Calculated properties

formula, space group, case, theory, remark, result, expt.
PbGaAlSe4, P4/nbm, -, DFT-r2SCAN, without LO-TO splitting, ω_max(Γ) 397 cm-1, -
Cs₅AuBr₄, "I4/mmm, tetragonal", -, DFT-PBEsol, -, heat of formation -1.55 eV atom⁻¹, -
HfPb₂GeO₈, "Cmm2, orthorhombic", in the HfSn₂GeO₈ lattice, DFT-PBEsol, doubtful, one-third of the trace of the high-frequency dielectric tensor 5.606; polarization-averaged long-wavelength refractive index 2.368, -
Ba₂La₂O₅, "C2/m, monoclinic", in the Ba₂Y₂O₅ lattice, MACE-MPA-0 (machine-learned potential), without LO-TO splitting, ω_max(Γ) 511 cm-1, -
Mn₂FeSi, "F4̄3m, cubic", -, DFT (LDA), not the ground state; doubtful, magnetization M 0.51 μB per atom, -
BSiPN₄, "R3, rhombohedral", -, r2SCAN+D4, without LO-TO splitting, ω_max(Γ) 1403 cm-1, -
Pb₄Ta₂O₉, "P6₃/m, hexagonal", -, r2SCAN+rVV10, doubtful, orientationally averaged effective hole mass (harmonic average) 1.113 mₑ, -
Hg₃TeS₂, "C2, monoclinic", -, TM, -, orientationally averaged effective hole mass (harmonic average) 1.048 mₑ, -
HfAs₂O₆F₂, "P3̄m1, trigonal", -, HSE06+D3, without LO-TO splitting, ω_max(Γ) 1061 cm-1, -
MnFe2Al3, P4/mmm, -, DFT-PBEsol, -, lowest zone-centre optic mode frequency (negative when imaginary) 173.6 cm-1, -
Rb₂AuCl, "Cmcm, orthorhombic", "+2.4% strain along the [010] axis, no transverse cell relaxation", DFT-PBEsol, -, strain energy 1.518 meV/atom; σ_uniaxial (tensile > 0) 0.543 GPa, -
SrTl, "Pm3̄m, cubic", -, DFT-PBEsol, doubtful, volume 32.6 Å^3/atom, volume = 32.58 Å³/atom (diffraction)
CsK₂F₃, "P3̄m1, trigonal", -, DFT-PBEsol, -, CBM effective mass 0.46 mₑ, -
HfTa₂Nb₃C₆, "P4/mmm, tetragonal", -, PET-MAD-S 1.6 (machine-learned potential), -, elastic stiffness constant C44 108.2 GPa; Poisson's ratio νH in the Hill approximation 0.240; aggregate compressional wave velocity VP 6.479 km s⁻¹; polycrystalline transverse sound velocity 3.791 km s⁻¹; Debye temperature derived from elastic moduli 556.3 K, -
CaZnSi₂N₄, "I4̄, tetragonal", -, GW (G₀W₀@HSE06), -, theoretical smallest valence-to-conduction band gap at the same k-point 4.981 eV, -
FeSnSi, "I4/mmm, tetragonal", -, DFT-r2SCAN, -, heat of formation 0.10 eV atom⁻¹, -
Lu₃Zr, "Pm3̄m, cubic", -, DFT-r2SCAN, doubtful, intrinsic resistivity at 300 K 110.8 μΩ cm, -
Ti₃NiRh₂, "P4/mmm, tetragonal", -, PET-OMat-S (machine-learned potential), -, heat of formation -0.62 eV atom⁻¹, -
YNiC₂, "Amm2, orthorhombic", -, DFT-PBEsol, -, DOS within ~0.2 eV of EF 0.319 states/eV per atom; average vF 3.504 10⁵ m/s, -
ScRh₂NiB, "P4/mmm, tetragonal", -, MACE-MPA-0 (machine-learned potential), -, bulk modulus K 177 GPa, -
LaHS₂, "P2₁/m, monoclinic", -, DFT-PBEsol, -, heat of formation -1.46 eV atom⁻¹, -
V₄Nb, "R3̄m, rhombohedral", under 12 GPa, DFT-r2SCAN, -, lowest zone-centre optic mode frequency (negative when imaginary) 176.8 cm-1, -
Hf₄PdIn, "P2/m, monoclinic", -, HSEsol+SOC, -, DOS within ~0.4 eV of EF 0.532 states/eV per atom, -
BaBi₂O₄, "R3̄m, rhombohedral", -, r2SCAN+D3(BJ), without LO-TO splitting, ω_max(Γ) 690 cm-1, -